First-principles data

With DFT (r2SCAN), we obtain for Mg4Ti3VN8 [P6_3/mmc, #194] a bulk elastic modulus of 220 GPa.
With r2SCAN+rVV10, we obtain for RhSbTeO6 [P-1, #2] a ΔE_f of -1.25 eV/atom.
Calculations on PdHf2O5 [P-1, #2] with the learned potential PET-MAD, at its own relaxed structure and not DFT's yield a MLIP-relaxed volume of 12.36 Å³/atom, a MLIP formation energy (MLIP-relaxed structures) of -2.852 eV/atom and an energy relative to competing phases from a machine-learning potential at its own optimized geometries of 151 meV/atom.
Calculations on Mn3FeIrPd3 [P4mm, #99] with DFT (r2SCAN) yield a mass density of 10.64 g/cm3, an E_hull (compound itself excluded from the hull) of 215 meV/atom, an E_coh of 4.47 eV/atom and a DOS at the Fermi level of 0.59 per eV per atom.
With DFT (r2SCAN), we obtain for LaNb3Ga2B4 [P2/c, #13] a volume per atom of 14.8 Å³/atom.
As measured, BeO (P63mc) has a volume of 6.90 Å³/atom (diffraction). With r2SCAN+rVV10, we obtain for wurtzite BeO a volume per atom of 6.8 Å³/atom.
Calculations on FeInHf2O6 [P2_1/c, #14] with r2SCAN+U yield a largest local moment of 3.31 μB, a μ_0M_s of 0.00 T and a min(E_non-FM) − E_FM of -25 meV per magnetic atom.
Calculations on Pd3Ga2O6 [C2/m, #12] with DFT (r2SCAN) yield a mass density of 6.82 g/cm3 and an E_coh of 4.38 eV/atom.
With DFT (r2SCAN), we obtain for Sc3V3CH [Cm, #8] (remark: the magnetic order is undecided) a largest local moment of 1.93 μB, a μ_0M_s of 0.10 T and a magnitude of the spin polarization at the Fermi level of 45 %.
With DFT (r2SCAN), we obtain for Ca3Mg2As2S2 [R-3m, #166] a ΔE_f of -1.70 eV/atom.
Calculations on ScGa5As [P4/nmm, #129] with DFT (r2SCAN) yield a net magnetization of 0.00 μB per atom.
With DFT (r2SCAN), we obtain for V5Ru2Pt3 [P4/mmm, #123] a volume per atom of 14.1 Å³/atom.